Computed values

hexagonal TiWN2 (P-6m2) (biaxial ε_∥ = -1%, (0001) plane) was studied in DFT-PBE, where its volume equals 9.7 Å^3/atom.
Within PET-OMat-S (machine-learned potential), orthorhombic AgGaTe2 (Pmn21) is found to have a volume of 32.1 Å^3/atom. Measurements on AgGaTe2 (I-42d) find a volume of 29.51 Å³/atom (diffraction).
rhombohedral Co3Ge2Se2 (R-3m) (+1.2% uniaxial strain parallel to [0001]) was studied in PET-OMat-S (machine-learned potential), where its volume equals 15.2 Å^3/atom.
Within PET-OMat-S (machine-learned potential), Heusler TiFe2Sn (Fm-3m) (biaxial ε_∥ = -0.8%, (001) plane) is found to have a volume of 13.7 Å^3/atom. In experiments on unstrained TiFe2Sn (Fm-3m), the volume is 13.96 Å³/atom (diffraction).
orthorhombic WMo2Al (Ama2) (+1.2% uniaxial strain parallel to [001]) was studied in MACE-MPA-0 (machine-learned potential), where its volume equals 15.4 Å^3/atom.
wurtzite CdSe (P63mc) was studied in PBEsol+D3, where its volume equals 27.1 Å^3/atom. In experiments on it, the volume is 28.05 Å³/atom (diffraction).
Within PBEsol+D3, orthorhombic In2GaAs3 (Imm2) is found to have a volume of 26.3 Å^3/atom.
cubic WNb (Pm-3m) (at p = 16 GPa) was studied in DFT-PBE, where its volume equals 16.0 Å^3/atom.
Within LAK, cubic LiSrZrNbO6 (F-43m) is found to have a volume of 13.5 Å^3/atom.
hexagonal ScNbInC (P-6m2) was studied in DFT-PBEsol, where its volume equals 16.3 Å^3/atom.
Zn2SSe (P3m1) (P3m1 order with 12% unlike pairs) was studied in DFT-PBEsol, where its volume equals 20.8 Å^3/atom.
Within DFT-PBEsol, tetragonal LiLaMo2O8 (I-4) (at p = 8 GPa) is found to have a volume of 11.9 Å^3/atom.
tetragonal NaCuVN2 (P-4m2) was studied in DFT-PBEsol, where its volume equals 13.2 Å^3/atom.
cubic CsKNiF6 (F-43m) was studied in DFT (LDA), where its volume equals 15.7 Å^3/atom.
Within MACE-MPA-0 (machine-learned potential), monoclinic Ti2GeO6 (C2) is found to have a volume of 18.2 Å^3/atom.
GeSn3O4 (Cm) was studied in rev-vdW-DF2, where its volume equals 17.1 Å^3/atom.
Ba3Ni4Sn8 (C2/m) was studied in DFT-PBE, where its volume equals 25.1 Å^3/atom.
Within DFT-PBEsol, tetragonal TaIrAl2 (I-4m2) (+2.4% uniaxial strain parallel to [110]) is found to have a volume of 15.3 Å^3/atom.
Within rigid-ion Morse (force field), orthorhombic ordered Sn0.5Ge0.5O2 (Pmn21) is found to have a volume of 10.6 Å^3/atom.
Within PET-OMat-S (machine-learned potential), hexagonal Pb2Ag2CTe (P-6m2) is found to have a volume of 24.8 Å^3/atom.
ScInGa2O6 (R3) was studied in MACE-MPA-0 (machine-learned potential), where its volume equals 11.3 Å^3/atom.
Within MACE-MPA-0 (machine-learned potential), tetragonal RbInS2 (I-42d) is found to have a volume of 31.7 Å^3/atom. In the lab, RbInS2 (C2/c) shows a volume of 29.33 Å³/atom (diffraction).
Within DFT (LDA), tetragonal BaTiO3 (P4mm) is found to have a volume of 12.4 Å^3/atom. Measurements on BaTiO3 (P4mm) find a volume of 12.86 Å³/atom (diffraction).
orthorhombic ordered W0.5Mo0.5 (Pmm2) (+2.4% uniaxial strain parallel to [010]) was studied in EAM (force field), where its volume equals 16.0 Å^3/atom.